DFT results

Formula & Symmetry & Case & experiment & Theory & Calculated band gap [eV] \\
\hline
ZrTiO4 & C2/m & (100) surface, 18.2 Å film & bulk ZrTiO4 (alloy, Pbcn): band gap = 3.65 eV (diffuse reflectance at room temperature) & PBE & 3.30 \\